compound	space group	system	theory	remark	result	lab value
Ni2GeO4	Fd-3m	+0.75% biaxial strain in the (001) plane	rigid-ion Morse (force field)	-	cell volume per atom 10.2 Å3/atom	-
KTiPCl	R3m, no. 160	-	PBE	doubtful	mean density of states in a window of roughly ±0.2 eV centred on E_F 0.464 states/eV per atom; spin polarisation near the Fermi level 91.53 %	-
LuTaO4	P2/c, no. 13	-	PBE	-	density ρ 9.350 g/cm^3; mean nearest-neighbour (NN) spacing 1.973 Å; length of lattice vector a 4.982 Å; unit-cell parameter b 5.740 Å; unit-cell parameter c 5.224 Å; lattice angle β of the conventional cell 93.16 deg	a = 5.237, b = 5.424, c = 5.058 Å (M'-type fergusonite, P2/a, ceramic, P2/a setting, powder XRD, on the paper's own axes); LuTaO4 (phase not stated): density 9.75 g/cm³
La4AgAlSn2	C2/m, no. 12	-	PET-OMAD-S (machine-learned potential)	-	formation energy per atom -0.62 eV/atom	-
GeSb2SeTe3	-	sheet	HSE06	doubtful: the k-points may have missed a band edge, or a crossing of bands	calculated band-gap energy 0.47 eV	-
CsRbCd2F6	Fm-3m, no. 225	-1% uniaxial strain along [111]	HSE06@PBE	-	calculated E_g^dir 5.101 eV	-
GeScSbSe4	I-4m2	+2.4% uniaxial strain along [001], other dimensions held	PET-OMat-S (machine-learned potential)	-	strain energy per atom 4.772 meV/atom; uniaxial stress σ (positive in tension) 2.378 GPa	-
Cd5Mg2S7	R3m, no. 160	-	r2SCAN	doubtful: it includes the strain energy of another functional's geometry	formation energy per atom -1.03 eV/atom	-
Sr2NbSnO6	P4/mmm, no. 123	at 2 GPa	PBEsol	-	length of lattice vector a 4.033 Å; unit-cell parameter c 8.116 Å; density ρ 6.073 g/cm^3; mean nearest-neighbour (NN) spacing 2.178 Å; average nearest-neighbor distance at the 6-coordinate Sn site 2.031 Å	-
Cs2ZnSeSO6	R-3m	R-3m order with 100% unlike pairs	PBE+D3(BJ)	-	formation energy per atom -1.39 eV/atom	-
BaSr2Ti3O9	P-3m1, no. 164	+1% biaxial strain in the (0001) plane, other dimensions held	r2SCAN	-	calculated E_g^dir 2.400 eV	-
laffittite (AgHgAsS3)	-	-1% biaxial strain in the (001) plane	PBE	-	distance from arsenic to the furthest atom in its first coordination sphere 2.324 Å; strain perpendicular to the (001) plane 0.920 %	-
CdCuO2	P4/mmm	-	PBEsol	-	density ρ 7.620 g/cm^3; mean nearest-neighbour (NN) spacing 2.240 Å; length of lattice vector a 3.180 Å; unit-cell parameter c 4.481 Å; average nearest-neighbor distance at the 6-coordinate Cu site 2.246 Å	-
ZrTi3Si4	Pm, no. 6	at 2 GPa	LDA	-	cell volume per atom 14.7 Å3/atom	-
Cs2SnI6	Fm-3m	+2% uniaxial strain along [001]	PBEsol	-	strain energy per atom 0.297 meV/atom; uniaxial stress σ (positive in tension) 0.162 GPa	-
In2PAs	P-4m2, no. 115	-	PBEsol	-	isotropic shear modulus μ (Hill approximation) 29.04 GPa; Young's modulus (Voigt–Reuss–Hill average) 75.10 GPa; C11 105.8 GPa; C12 28.24 GPa; C13 47.55 GPa; C33 85.31 GPa	-
FeNi2Se4	Fd-3m	-	LDA	-	mean density of states in a window of roughly ±0.4 eV centred on E_F 0.593 states/eV per atom	-
hcp Ru	P63/mmc, no. 194	-	LDA	-	cell volume per atom 13.0 Å3/atom	volume 13.55 Å³/atom (diffraction)
Al2Ga2P3As	Pm, no. 6	at 2 GPa	GW (G0W0@PBE)	-	calculated band-gap energy 1.90 eV	-
Sn3CGe2	I-4m2	+2.25% biaxial strain in the (001) plane	PBE	-	mean density of states in a window of roughly ±0.2 eV centred on E_F 0.185 states/eV per atom; strain energy per atom 7.113 meV/atom; mean in-plane normal stress in the tension-positive convention 2.003 GPa	-
Sn2SSe3	Pm	+1.6% uniaxial strain along [001]	PET-OMAD-S+D3(BJ) (machine-learned potential)	-	strain energy per atom 1.420 meV/atom; uniaxial stress σ (positive in tension) 1.262 GPa	-
HgZnSeTe	R3m, no. 160	-2% uniaxial strain along [0001]	MACE-MPA-0 (machine-learned potential)	-	strain energy per atom 2.255 meV/atom; uniaxial stress σ (positive in tension) -1.175 GPa	-
1T-NbSe2	P-3m1	-0.5% biaxial strain in the (0001) plane	r2SCAN+rVV10	-	mean density of states in a window of roughly ±0.2 eV centred on E_F 0.579 states/eV per atom; mean Fermi speed 4.701 10⁵ m/s; strain energy per atom 0.626 meV/atom; mean in-plane normal stress in the tension-positive convention -0.757 GPa	-
In2SeS	R3m, no. 160	-	PET-OMAD-S+D3(BJ) (machine-learned potential)	-	frequency of the lowest Γ-point optical mode (negative values denote imaginary frequencies) 34.26 cm⁻¹	-